Computed values

CuO2Sn (P4mm, no. 99) by PBE+D3(BJ) → E_form -0.8 eV/atom
Al2GaO6Sc (R3, no. 146) by r²SCAN → E_form -3.1 eV/atom
Y2GeSiO7 (Cm) by r²SCAN → E_form -3.2 eV/atom
InNa2Tl (F-43m, no. 216) by PBE+D3(BJ) → E_form -0.2 eV/atom
CdMgO3Zn (P3m1, no. 156) by GGA-PBEsol → E_form -1.7 eV/atom
Cd5Mg3Te8 (Cm) by GGA-PBE → E_form -0.6 eV/atom
As2Br2HgIn2 (C2, no. 5) by MACE-MPA-0 (machine-learned potential) (remark: doubtful: it relaxed to a cell whose proportions differ from the given one's by over 8%) → E_form -0.4 eV/atom
Ag3CuIn4 (Pmm2) by r²SCAN → E_form 0.0 eV/atom
Cd2SeS, sheet by LDA → E_form -0.4 eV/atom
Ce2GdO3 (P-3m1) by GGA-PBEsol → E_form -3.0 eV/atom
AsCoP (Pbca, no. 61) by GGA-PBE → E_form -0.4 eV/atom
CsRb2Mn2F7 (I4/mmm) by PBE+U → E_form -3.0 eV/atom
AsCNb2 MAX phase by GGA-PBEsol → E_form -0.7 eV/atom
ScNbO4 (Cmmm) by SevenNet-l3i5 (machine-learned potential) → E_form -3.0 eV/atom
C2Cs2Pt (P-3m1, no. 164) by GGA-PBEsol → E_form -0.1 eV/atom
Ca2HfZrO6 (P4/mmm) by LDA → E_form -3.5 eV/atom
CGeSi2 (P3m1, no. 156) by GGA-PBEsol → E_form 0.3 eV/atom
CHfN3Ti3 (R3m, no. 160) by GGA-PBEsol → E_form -1.7 eV/atom
HfO6PbSr2 (I4/m, no. 87) by r²SCAN → E_form -2.8 eV/atom
AlGaInN3 (P3m1, no. 156) by LDA → E_form -0.8 eV/atom
δ-TiH2 (Fm-3m) by GGA-PBEsol → E_form -0.6 eV/atom [experiment: formation enthalpy = -144.4 kJ/mol (powder, experimental value quoted from a compilation)]
In5P3As2 (R3m) by vdW-DF-C09 → E_form -0.2 eV/atom
Hg2Pb2SeTe3 (Cm, no. 8) by PET-OMAD-S (machine-learned potential) → E_form -0.2 eV/atom
N2NbZr (P3m1, no. 156) by GGA-PBE → E_form -1.4 eV/atom
Ga3N4Sb (Cm, no. 8) by RPBE+D3 (remark: doubtful: it includes the strain energy of another functional's geometry) → E_form 0.1 eV/atom
BaO7Ti2Zr (Imma, no. 74) by r²SCAN → E_form -3.3 eV/atom
NiCu2Be (P4/mmm) by MACE-MPA-0 (machine-learned potential) → E_form -0.1 eV/atom
Ba2BiNbO6 (Pmm2, no. 25) by AM05 (remark: doubtful: it includes the strain energy of another functional's geometry) → E_form -2.3 eV/atom
CNTiV (R3m, no. 160) by PET-OMAD-S (machine-learned potential) → E_form -1.2 eV/atom
CuNiPt (F-43m, no. 216) by GGA-PBE (remark: doubtful: it includes the strain energy of another functional's geometry) → E_form 0.4 eV/atom
CGe3 (P3m1, no. 156) by GGA-PBEsol → E_form 0.6 eV/atom
Sb3ScSe2Te4 (Pm, no. 6) by PBE+D3(BJ) → E_form -0.5 eV/atom